MoSbF6 (No. 148) (in the MoBiF6 lattice) was studied in DFT-r2SCAN, where its largest local spin magnetic moment μ_spin equals 2.595 Bohr magnetons and its median of the optical transition energies equals 8.305 eV.
Within DFT-HSE06, RbCrSe2 (No. 166) (parallel magnetic moments) is found to have a largest local spin magnetic moment μ_spin of 3.189 Bohr magnetons.
Within LDA+U, H4MnO2F2 (C2/m) (on the lattice of H4CuO2F2) is found to have a largest local spin magnetic moment μ_spin of 4.608 Bohr magnetons.
Rb2LiCrI6 (No. 164) was studied in r2SCAN0, where its largest local spin magnetic moment μ_spin equals 3.323 Bohr magnetons.
CuC4N6 (No. 136) (in the MnC4N6 lattice) was studied in DFT-HSE06, where its largest local spin magnetic moment μ_spin equals 0.762 Bohr magnetons. In experiments on unstrained CuC4N6 (Pnnm), the ordered moment is 1.05 μB (powder, for Cu).
Within DFT-HSE06, Cr5NiSe8 (No. 10) (in the Cr5NiS8 lattice) (remark: doubtful) is found to have a largest local spin magnetic moment μ_spin of 3.313 Bohr magnetons.
Cu2ZnVS4 (No. 82) was studied in DFT-HSE06, where its largest local spin magnetic moment μ_spin equals 1.172 Bohr magnetons.
NiSeO3 (No. 62) was studied in PBEsol+U (remark: not the ground state), where its largest local spin magnetic moment μ_spin equals 1.758 Bohr magnetons. Experimentally, NiSeO3 (Pnma) has an ordered moment of 2.11 μB (for Ni, 2.3 K, neutron powder diffraction).
Within PBEsol+SOC, Cs3FeO4 (No. 139) is found to have a largest local spin magnetic moment μ_spin of 2.887 Bohr magnetons and a maximum absolute site-resolved orbital moment m_orb of 0.003 Bohr magnetons.
BaLaFeSnO6 (No. 7) (FM) was studied in TASK, where its largest local spin magnetic moment μ_spin equals 4.200 Bohr magnetons.
Within DFT-r2SCAN, Gd3SbO7 (Cmcm) is found to have a largest local spin magnetic moment μ_spin of 6.748 Bohr magnetons.
Within DFT-HSE06, PdRuF6 (P312) is found to have a largest local spin magnetic moment μ_spin of 1.539 Bohr magnetons.
YMn3Al3GaO12 (R-3) (spins parallel) was studied in DFT-HSE06, where its largest local spin magnetic moment μ_spin equals 3.814 Bohr magnetons.
Within v2-sregTM, GdZnAsO (No. 129) is found to have a largest local spin magnetic moment μ_spin of 6.780 Bohr magnetons.
FeIr2 (No. 164) (↑↑↓ spin order) was studied in PBEsol+SOC, where its largest local spin magnetic moment μ_spin equals 2.364 Bohr magnetons and its maximum absolute site-resolved orbital moment m_orb equals 0.077 Bohr magnetons.
Sn2MnSe3S3 (No. 8) was studied in DFT-HSE06, where its largest local spin magnetic moment μ_spin equals 3.713 Bohr magnetons.